Calculated properties

Within DFT (r2SCAN), cubic Zn₃BeTe₄ (space group No. 215) is found to have an average volume per atom of 27 Å^3/atom.
Within DFT (r2SCAN), orthorhombic europium(II) hydride (space group No. 62) is found to have an average volume per atom of 13 Å^3/atom. Measurements on it find a volume of 14.20 Å³/atom (diffraction).
Within DFT (r2SCAN), CsGeI3 (space group R3m) is found to have an average volume per atom of 45 Å^3/atom. As measured, it has a volume of 42.79 Å³/atom (293 K, diffraction).